Computed values

compound & space group & case & functional & remark & result & measured \\
\hline
gallium nitride (GaN) & - & (10-10) surface, slab thickness = 11.0 Å & PBE & - & conduction band minimum below the vacuum level 3.98 eV & electron affinity 4.06 eV ((10-10) face, scanning tunnelling spectroscopy in vacuum) \\
Au$_2$Ni$_3$Sn$_2$ & C2/m & - & MACE-MPA-0 (machine-learned potential) & - & volume per atom 17.4 Å³ per atom & - \\
(100) NbNiAl$_2$ surface & I-4m2 & slab thickness = 3.8 Å & PBE & doubtful & average DOS within approximately ±0.2 eV of the Fermi level 0.625 states/eV per atom & - \\
SnGeSb4Te8 & Cm & - & PET-MAD-S 1.6 (machine-learned potential) & doubtful: it includes the strain energy of another functional's geometry & formation enthalpy -0.13 eV atom⁻¹ & - \\
Sn$_3$Si$_2$GeO$_{12}$ & P2 & - & r²SCAN+D3(BJ) & doubtful: it includes the strain energy of another functional's geometry & SnSiO$_4$–SnGeO$_4$ mixing energy (P2 endmembers as reference) 3.411 meV/atom & - \\
(001) K2NiF4-type Ba$_2$ZrO$_4$ surface & - & slab thickness = 20.2 Å & LDA & - & computed lowest direct band-gap energy E$_{dir}$ 3.082 eV & - \\
(11-20) wurtzite magnesium selenide surface & - & slab thickness = 4.2 Å & HSE06@PBE & - & ionization energy 7.04 eV & - \\
MgAg2 & C2/m & - & EAM (force field) & doubtful: it relaxed to a cell whose proportions differ from the given one's by over 8% & volume per atom 18.6 Å³ per atom & - \\
titanium dioxide (TiO$_2$) & P3$_2$21 & - & PBEsol & - & crystallographic density D$_x$ 2.244 g cm⁻³; average nearest-neighbor distance 1.808 angstrom; cell length a 5.713 angstrom; c lattice constant 6.274 angstrom; average bond length from Ti to its 4 closest atoms 1.808 angstrom & TiO2 (rutile, P42/mnm): density 4.2 g/cm³ (specific gravity) \\
ordered Cd$_{0.5}$Zn$_{0.5}$O & P3m1 & nitrogen substitutional on oxygen (site 2 of 8), 4.17% N-doped & r2SCAN & doubtful: the moment doesn't fit the electron count, so bands are partly filled on this k-mesh & net spin magnetisation per cell 1.119 μB; maximum spin magnetic moment on a single atom 0.479 μB & - \\
(100) ordered PtGe$_{0.5}$Si$_{0.5}$ surface & Pmn2$_1$ & slab thickness = 5.5 Å & PBE & - & WF 4.74 eV & - \\
CGeSi$_4$ & Imm2 & - & PBEsol & - & average DOS within approximately ±0.2 eV of the Fermi level 0.077 states/eV per atom & - \\
Be2Cr & P63/mmc & neutral B interstitial, 36-atom cell, Be-rich & PBE & doubtful & E$_f$ 2.64 eV & - \\
(11-20) MgScAlO$_4$ surface & R3m & slab thickness = 4.9 Å & PBE & - & conduction band minimum below the vacuum level 2.13 eV & - \\
(100) ordered Ta$_{0.8}$Nb$_{0.2}$C surface & C2/m & slab thickness = 18.3 Å & PBE & - & average nearest-neighbor distance 2.162 angstrom; height difference between the highest and lowest nuclei in the film 17.05 angstrom; minimum nearest-neighbour distance 2.024 angstrom & - \\
ordered Sn$_{0.25}$Ge$_{0.25}$Si$_{0.5}$O$_2$ & C2 & - & LDA & - & volume per atom 13.8 Å³ per atom & - \\
ordered Sn$_{0.5}$Ge$_{0.5}$Se & - & freestanding sheet & revPBE & doubtful: it relaxed to a cell whose proportions differ from the given one's by over 8% & conduction band minimum below the vacuum level 3.24 eV & - \\
In$_2$ScGaO$_6$ & R3 & - & PW91 & - & formation enthalpy -2.12 eV atom⁻¹ & - \\
Mg$_2$CdZn$_3$O$_6$ & P3m1 & phosphorus substitutional on oxygen (site 5 of 6), 1-in-18 replacement & PBE & - & cell length a 3.339 angstrom; c lattice constant 16.55 angstrom; average nearest-neighbor distance at the 4-coordinate dopant site 2.416 angstrom; ΔV$_{atom}$/V$_{atom}$ 2.497 % & - \\
ordered In$_{0.5}$Ga$_{0.5}$Se$_{0.5}$Te$_{0.5}$ & P-6m2 & tin substitutional on gallium, 1 in every 8, with -0.5% equibiaxial strain parallel to (0001) in the ordered crystal's frame & optB88-vdW & doubtful: it includes the strain energy of another functional's geometry & substitutional energy 1.04 eV & - \\
aluminum tantalate (AlTaO$_4$) & C2/m & (001) surface, slab thickness = 6.2 Å & PBE0@PBE & - & conduction band minimum below the vacuum level 1.61 eV & - \\
orthorhombic PtSi & Pnma & (001) surface, 5.9 Å film & PBEsol & - & average DOS within approximately ±0.2 eV of the Fermi level 0.530 states/eV per atom & - \\
YRe2 & P63/mmc & (10-10) surface, 14.1 Å film & AM05 & - & average DOS within approximately ±0.2 eV of the Fermi level 0.759 states/eV per atom & - \\
(100) CoNiAl$_2$ surface & P2$_1$ & slab thickness = 9.1 Å & r2SCAN & - & average DOS within approximately ±0.2 eV of the Fermi level 0.547 states/eV per atom & - \\
VWSi$_2$C$_4$ & P3m1 & - & WC & - & average DOS within approximately ±0.4 eV of the Fermi level 0.461 states/eV per atom & - \\
CdHgSTe & R3m & Se substituting for Te, 1 in 7 & PBE+D3(BJ) & doubtful: it includes the strain energy of another functional's geometry & substitutional energy -0.46 eV & - \\
(110) RuIr surface & P4/mmm & slab thickness = 5.7 Å & PBEsol & - & WF 5.26 eV & - \\
Mo2S3Te & Cm & - & r²SCAN+D3(BJ) & - & cell length a 26.56 angstrom; cell length b 3.257 angstrom; c lattice constant 5.608 angstrom; crystallographic density D$_x$ 5.812 g cm⁻³; average nearest-neighbor distance 2.451 angstrom; β (conventional cell) 101.7 deg & - \\
sodium chloride (NaCl) & - & neutral vacancy on the chlorine sublattice, 32-atom supercell & PBEsol & - & net spin magnetisation per cell 1 μB; maximum spin magnetic moment on a single atom 0.014 μB & - \\
NiFe & Pmma & (001) surface, 12.9 Å film & PBEsol & - & average DOS within approximately ±0.2 eV of the Fermi level 0.802 states/eV per atom; spin polarisation near the Fermi level -53.13 %; maximum spin magnetic moment on a single atom 2.797 μB & - \\
(110) zinc-blende Si$_{0.5}$Ge$_{0.5}$ surface & F-43m & H-passivated thin film, t = 9.8 Å & HSE06@PBE & - & computed bandgap 1.67 eV & Si0.5Ge0.5 (alloy, amorphous): optical gap 1.43 eV (film, hydrogenated a-Si,Ge:H, about 50 at.% Ge, magnetron sputtered, Tauc plot) \\
m-hafnium oxide & - & neutral vacancy on the oxygen sublattice (3-fold site), 24-atom supercell & PBEsol & - & computed maximum bandgap in the neighbourhood of the Fermi energy 2.780 eV; computed HOMO-LUMO energy gap ΔE$_{HL}$ 0.921 eV & undoped HfO2 (monoclinic, P21/c): band gap 6.0 eV (approximate) \\